DFT results

crystal, symmetry, system, experiment, functional, volume [Å³ per atom]
MnCoF4, Cmm2, +1.6% uniaxial strain along [010], -, MACE-MPA-0 (machine-learned potential), 13.5
C1 O8 Si2 Sn1, "C2, monoclinic", P = 4 GPa, -, DFT (PBE), 11.6
N2 Ta1 Ti1, "P4/mmm, tetragonal", "(001) biaxial strain, ε = +2.4%", -, revPBE, 10.8
beta-silicon nitride, -, uniaxial strain ∥ [1-100]: +1.2%, "unstrained Si3N4 (P63/m): volume 10.40 Å³/atom (295 K, diffraction)", GFN1-xTB (tight binding), 11.4
As5 In6 N1, "P31m, trigonal", "(0001) biaxial strain, ε = -1.2%", -, PET-OMat-S+D3(BJ) (machine-learned potential), 25.5
wurtzite gallium(III) nitride, "P63mc, hexagonal", P = 4 GPa, GaN (P63mc) at ambient pressure: volume 11.52 Å³/atom (diffraction), PET-OMAD-S (machine-learned potential), 11.1
Cd1 O2 Zn1, "P-6m2, hexagonal", -, -, DFT (PBE), 14.1
Al1 Co2 Ir1 Ti2, "Amm2, orthorhombic", "(100) biaxial strain, ε = +1.5%", -, PET-OMat-S (machine-learned potential), 13.7
Al2B3N2P3, Cm, -, -, DFT-LDA, 11.6
Al1 La1 O6 Sn1 Ti1, "F-43m, cubic", -, -, r2SCAN meta-GGA, 11.4
B1 N2 Sb1, "P-6m2, hexagonal", -, -, rev-vdW-DF2, 14.8
nickel germanide, "F-43m, cubic", -, NiGe (Pnma): volume 13.40 Å³/atom (diffraction), MACE-MPA-0 (machine-learned potential), 19.3
Co7 Ge6 Zr4, "Im-3m, cubic", uniaxial strain ∥ [110]: -0.5%, -, PET-OMAD-S (machine-learned potential), 13.8
Mo1 N2 Zr1, "P-6m2, hexagonal", -, -, DFT (PBEsol), 10.7
Al4 Cu1 Rh1, "P4/mmm, tetragonal", -, -, MACE-MPA-0 (machine-learned potential), 16.6
Al1 B1 Mn6 Sb1, "P-6, hexagonal", -, -, DFT (PBE), 12.6
Li2 Pt1, "P63/mmc, hexagonal", -, Li2 Pt1 (P6/mmm): volume 13.52 Å³/atom (diffraction), DFT (PBE), 14.0
Ge2 Se8 Si1 Zr1, "C2/m, monoclinic", -, -, DFT-LDA, 21.9
O10 Sb1 Ta1 V2, "P4, tetragonal", "(001) biaxial strain, ε = -1.6%", -, PET-OMat-S+D3(BJ) (machine-learned potential), 12.6
Cl1 P1 Zn2, "P3m1, trigonal", -, -, SevenNet-l3i5+D3(BJ) (machine-learned potential), 22.5
Nb2 O8 Ti1 V1, "Cm, monoclinic", "(001) biaxial strain, ε = -0.8%", -, MACE-MPA-0 (machine-learned potential), 13.3
SnSeTe, P3m1, at 2 GPa, -, PBE+D3(BJ), 26.2
ScAgTi2O6, I-42m, -, -, MACE-MPA-0+D3(BJ) (machine-learned potential), 10.8
Al1 As1 Ga1 N1, "P1, triclinic", "Cm ordering, 67% unlike pairs", -, PET-OMAD-S (machine-learned potential), 16.3